## ramsdellite-type titanium dioxide, -1% (100) biaxial strain
r²SCAN results
volume: 11 Å³/atom
experiment: unstrained TiO2 (Pnma): volume = 11.43 Å³/atom (diffraction)

## NiRu6Al in P4/mmm
HSE results
volume: 13 Å³/atom

## alpha-Bi2SeO5, +3% (010) biaxial strain
PET-OMat-S+D3(BJ) (machine-learned potential) results
volume: 17 Å³/atom
experiment: unstrained Bi2SeO5 (Aem2): volume = 15.91 Å³/atom (293 K, diffraction)

## GaS in Pnnm, started as Pnnm
GGA-PBEsol results
volume: 20 Å³/atom
experiment: GaS (P63/mmc): volume = 21.57 Å³/atom (diffraction)

## LaCoC2 in P4/nmm
MACE-MPA-0 (machine-learned potential) results
volume: 13 Å³/atom

## Ca2MgTl4Al2 in P-1, P-1 order with 33% unlike pairs
GGA-PBEsol results
volume: 25 Å³/atom

## ordered SnS1.5Se0.5 in P-1, -3.6% (001) biaxial strain
PET-MAD-S 1.6+D3(BJ) (machine-learned potential) results
volume: 23 Å³/atom

## ThCu2P2 in P-3m1
TM results
volume: 18 Å³/atom
experiment: volume = 18.18 Å³/atom (diffraction)

## B1 yttrium nitride, -1% (111) biaxial strain
WC results
volume: 14 Å³/atom
experiment: unstrained YN (Fm-3m): volume = 14.50 Å³/atom (diffraction)

## YSc4InN6 in P3m1
GGA-PBEsol results
volume: 12 Å³/atom

## Ta3MoN2 in P3m1, +1.5% (0001) biaxial strain
GGA-PBEsol results
volume: 13 Å³/atom

## TiMoMn4 in F-43m
GGA-PBEsol results
volume: 12 Å³/atom

## V7Ru in I4/mmm, -3% uniaxial strain along [001]
r²SCAN results
volume: 13 Å³/atom

## ordered Bi2S0.5Se0.5Te2 in Cm
rVV10 results
volume: 33 Å³/atom

## SrPd2AsP3 in Imm2, +1.6% (010) biaxial strain
GGA-PBEsol results
volume: 20 Å³/atom

## Sc4ZrTaCo6 in I4/mmm
HSE results
volume: 16 Å³/atom

## Co3Pt2 in P-3m1
GGA-PBEsol results
volume: 13 Å³/atom

## ordered PbMg0.5Zn0.5Te2 in Pmmm
SevenNet-0 (machine-learned potential) results
volume: 30 Å³/atom

## Mg2HgO3 in P2/m
WC results
volume: 11 Å³/atom

## Zr3W in Immm
GGA-PBEsol results
volume: 20 Å³/atom

## YPS in Pnma
GGA-PBEsol results
volume: 19 Å³/atom

## Ti4MgSiC2 in P-6m2
HSE results
volume: 14 Å³/atom

## AsFI2 in Cm
HSE06+D3(BJ) results
volume: 31 Å³/atom

## TaW3S7Te in P3m1, +1.5% [11-20] uniaxial strain
r2SCAN+D3(BJ) results
volume: 19 Å³/atom

## SnFeH in Pmma
GGA-PBEsol results
volume: 12 Å³/atom

## LiZnCdGaSe4 in I-4, +1.5% biaxial strain in the (110) plane
HSE results
volume: 25 Å³/atom

## wurtzite ZnTe in P63mc
GGA-PBEsol results
volume: 28 Å³/atom
experiment: volume = 27.59 Å³/atom (diffraction)

## RuGaCl6 in R-3, +3% (0001) biaxial strain
GGA-PBEsol results
volume: 21 Å³/atom

## Sc2HfN3 in P-3m1
PET-OMAD-S (machine-learned potential) results
volume: 11 Å³/atom

## Sc4FeZn3 in P4/mmm
HSEsol results
volume: 17 Å³/atom

## Ru2CoAl2 in I4/mmm
GGA-PBEsol results
volume: 13 Å³/atom

## ordered Ba2Sn0.75Ge0.25P2 in P1
r²SCAN results
volume: 32 Å³/atom